compound & space group & case & functional & remark & result & experiment \\
\hline
rhombohedral BiZn$_{3}$Ca$_{3}$As$_{2}$H$_{3}$ & R3, rhombohedral & - & PET-OMat-S (machine-learned potential) & - & lowest optical phonon at the zone centre (negative if imaginary) 59.86 cm⁻¹ & - \\
monoclinic Mg$_{3}$CdS$_{2}$Te$_{2}$ & Pm, monoclinic & (001) in-plane biaxial strain of +1.5% & r2SCAN & - & computed smallest direct gap 1.527 eV & - \\
rock-salt ZrN & Fm-3m & -3% uniaxial strain along [111] & PBEsol & - & computed band gap 0.00 eV & unstrained ZrN (NaCl type, Fm-3m): band gap 0 eV (a metal, no gap) \\
zinc-blende ZnS & - & ε_[001] = +2%, uniaxial & r²SCAN+D4 & - & lowest optical phonon at the zone centre (negative if imaginary) 274.7 cm⁻¹; mean electronic relative permittivity 5.436; long-wavelength refractive index (mean over directions) 2.331; birefringence (extraordinary less ordinary index) 0.022 & unstrained ZnS (wurtzite, P63mc): size of the birefringence 0.02; unstrained ZnS (zincblende, F-43m): electronic permittivity 5.07, refractive index 2.37 (average index) \\
tetragonal SnGaMn & I4mm, tetragonal & - & PBEsol & - & density of states within about 0.4 eV of the Fermi level 0.653 states/eV per atom; largest spin moment on one atom 2.554 μB & - \\
cubic In$_{2}$Co$_{6}$CN & Fm-3m, cubic & - & MACE-MPA-0 (machine-learned potential) & - & formation energy -0.04 eV per atom & - \\
orthorhombic SnTi$_{2}$GeO$_{8}$ & Cmmm, orthorhombic & - & PET-OMAD-S (machine-learned potential) & - & volume 10.6 Å³ per atom & - \\
monoclinic ZrHfCa$_{2}$P$_{4}$ & P2/m, monoclinic & - & LAK & - & density of states within about 0.2 eV of the Fermi level 0.075 states/eV per atom & - \\
La3ZnCd2 & P4/mmm & - & PET-MAD-S 1.6 (machine-learned potential) & - & bulk modulus 45 GPa & - \\
monoclinic GaAlY$_{6}$Se$_{4}$ & C2/m, monoclinic & +1.5% biaxial strain parallel to (001), zero out-of-plane strain & HSE06 & - & computed band gap 0.00 eV & - \\
rhombohedral PtLa$_{2}$Se & R-3m, rhombohedral & - & PBEsol & - & elastic Debye temperature 200.3 K & - \\
tetragonal ZrKCs$_{2}$OH$_{5}$ & I4mm, tetragonal & ε_[100] = +1%, uniaxial & r2SCAN & - & lattice constant c 9.540 Å; density 3.329 g/cm³; mean distance to the nearest neighbour 2.319 Å; shortest distance from Cs to its first shell of neighbours 3.237 Å; longest distance from Cs to its first shell of neighbours 3.475 Å; mean transverse strain -0.235 % & - \\
trigonal Zn$_{4}$HgCdSe$_{6}$ & P3m1, trigonal & - & Stillinger-Weber (force field) & - & elastic constant C44 21.68 GPa; Poisson's ratio (Hill average) 0.308; longitudinal speed of sound in a polycrystal 4.051 km/s; transverse speed of sound in a polycrystal 2.132 km/s; elastic Debye temperature 244.8 K & - \\
orthorhombic Ti$_{5}$AgPt$_{4}$ & Pmmm, orthorhombic & - & EAM (force field) & - & elastic Debye temperature 225.5 K & - \\
Ba3FeBi2O9 & P-3m1 & - & HISS & - & net magnetic moment 0.31 μB per atom & - \\
tetragonal ZrBaO$_{3}$ & I4/mcm, tetragonal & (001) in-plane biaxial strain of +3% & PBEsol & without LO-TO splitting & highest zone-center phonon frequency 769 cm⁻¹ & unstrained ZrBaO3 (cubic perovskite, Pm-3m): highest zone-centre phonon 516 cm⁻¹ (single crystal, infrared reflectivity with Kramers-Kronig analysis) \\
TaMoVCrC2 & P4mm & +1% uniaxial strain along [110] & HSE06 & - & volume 11.3 Å³ per atom & - \\
monoclinic GaInBSb$_{3}$ & Cc, monoclinic & - & PET-MAD-S 1.6 (machine-learned potential) & - & elastic Debye temperature 276.9 K & - \\
Mo2GeSi3 & P4/nmm & - & PBEsol & - & resistivity at 300 K 17.9 μΩ cm & - \\
orthorhombic ZnMg$_{2}$HgSeTe$_{3}$ & Amm2, orthorhombic & - & PBEsol & - & mean electron effective mass 0.12 electron masses & - \\
orthorhombic ZnMgO$_{2}$ & Cmmm, orthorhombic & - & PBEsol & - & computed smallest direct gap 1.961 eV & ZnMgO2 (alloy, P63mc): band gap 4.5 eV (film) \\
cubic RhKCs$_{2}$H$_{6}$ & Fm-3m, cubic & - & r²SCAN+SOC & - & mean electron effective mass 0.80 electron masses & - \\
cubic MgNiRuZr & F-43m, cubic & in the ZrRuNiIn lattice & HSE06 & - & computed band gap 0.00 eV & - \\
Ag2ScInS4 & I-4 & +3.6% shear strain between [001] and [100] & vdW-DF-C09 & - & computed band gap 1.56 eV & - \\